{"formula": "SnZnSSe", "case": "sheet, +1% uniaxial strain in its plane, at right angles to a shortest lattice vector", "xc": "DFT-HSE06", "theoretical band gap [eV]": 0.72}
{"formula": "rhombohedral Mn₂P₂S₃Se₃", "sg": "R3, rhombohedral", "case": "+1% (0001) biaxial strain", "xc": "DFT-HSE06", "theoretical band gap [eV]": 2.63}
{"formula": "ZrSnS2Se2", "case": "sheet", "xc": "DFT-PBE", "theoretical band gap [eV]": 0.00}
{"formula": "trigonal Mo₂HfN₃", "sg": "P3̄m1, trigonal", "case": "fixed HfTa₂N₃ cell", "xc": "DFT-PBE", "theoretical band gap [eV]": 0.00}
{"formula": "monoclinic Ga₂Mg₂O₅", "sg": "P2₁/m, monoclinic", "xc": "DFT-r2SCAN", "theoretical band gap [eV]": 3.07}
{"formula": "monoclinic HgAgAsS₃", "sg": "Cc, monoclinic", "case": "-0.5% (001) biaxial strain", "experiment": "unstrained HgAgAsS3 (Cc): band gap 1.9 eV (powder)", "xc": "PBE+D3(BJ)", "theoretical band gap [eV]": 1.21}
{"formula": "PtPdSi2", "sg": "P21/m", "xc": "WC", "theoretical band gap [eV]": 0.00}
{"formula": "monoclinic VTiHf₂N₄", "sg": "P2/m, monoclinic", "xc": "DFT-PBE", "theoretical band gap [eV]": 0.00}
{"formula": "SnSSe", "sg": "Cm", "case": "Cm order with 50% unlike pairs", "experiment": "SnSSe (alloy, P-3m1): band gap 1.59 eV (nanostructure, diffuse reflectance)", "xc": "PBE0", "theoretical band gap [eV]": 2.07}
{"formula": "beta-BiI", "sg": "C2/m", "case": "+2.25% uniaxial strain along [100]", "experiment": "BiI (C2/m): band gap 0.14 eV (ARPES on cleaved)", "xc": "HSE06@PBE", "theoretical band gap [eV]": 1.10}
{"formula": "Sb₃In₂GaSe₆Te₃", "case": "sheet", "xc": "r2SCAN+D3(BJ)", "theoretical band gap [eV]": 0.62}
{"formula": "ZrO2", "sg": "P42/nmc", "experiment": "band gap 5.8 eV (tetragonal)", "xc": "PBE0", "theoretical band gap [eV]": 6.47}